Computed values

TaAsP (space group Cm) by DFT (PBE) => electronic DOS in a window of about ±0.4 eV centered on the Fermi energy 0.123 states/eV per atom
rhombohedral Li4Mg2AuGa (space group R3m) by DFT (PBE) => cell volume per atom 17.2 Å^3/atom
tetragonal NaPd3(100) surface (space group I4/mmm), 5.9 Å film by DFT (PBE) => electronic DOS in a window of about ±0.2 eV centered on the Fermi energy 0.860 states/eV per atom
tetragonal ordered InAs0.4Sb0.6(100) surface (space group I-4m2), 9.2 Å film by PET-OMAD-S (machine-learned potential) => surface energy per unit area 0.44 J m-2
tetragonal SnPbS2 (space group P4/mmm) by PW91 => cell volume per atom 25.9 Å^3/atom
trigonal CaMg2Bi2 (space group P-3m1) by hybrid DFT (HSE06) => calculated largest gap near EF 1.105 eV, calculated electronic gap between occupied and empty levels 1.105 eV
orthorhombic TiNiSi(001) surface (space group Pnma), 10.4 Å film by DFT (r2SCAN) => surface energy per unit area 2.83 J m-2
cotunnite-type SnCl2 (space group Pnma) by rev-vdW-DF2 => lattice parameter a 7.709 Å, length of lattice vector b 4.385 Å, c-axis length 9.194 Å; vs measured: a = 7.793, b = 4.43, c = 9.207 Å (diffraction, on the paper's own axes)
hexagonal PdSe(10-10) surface (space group P63/mmc), 6.6 Å film by DFT (LDA) => E_vac − EF 5.47 eV
orthorhombic Mn2FeSn(100) surface (space group Ama2), 8.6 Å film by MACE-MPA-0 (machine-learned potential) => surface energy per unit area 1.27 J m-2
triclinic Li9Al4(100) surface (space group P-1), 4.3 Å film by DFT (LDA) => electronic DOS in a window of about ±0.2 eV centered on the Fermi energy 0.423 states/eV per atom
trigonal ordered MoSe1.5Te0.5 (space group P3m1), V_Te[0] center, 24-atom cell, from the pure elements by r2SCAN+D3(BJ) => energy of formation 2.29 eV
rhombohedral KCuNb2O6 (space group R32) by DFT (PBE) => enthalpy of formation -2.13 eV per atom
cubic MoNiSi(110) surface (space group F-43m), 4.0 Å film by DFT (r2SCAN) => E_vac − EF 4.59 eV
IrSbS (space group Pmn21), (100) surface, 9.6 Å film by PW91 (remark: doubtful: it includes the strain energy of another functional's geometry) => surface energy per unit area 1.40 J m-2
trigonal B3N2P(11-20) surface (space group P3m1), 5.5 Å film by DFT (PBE) => calculated energy band gap 1.10 eV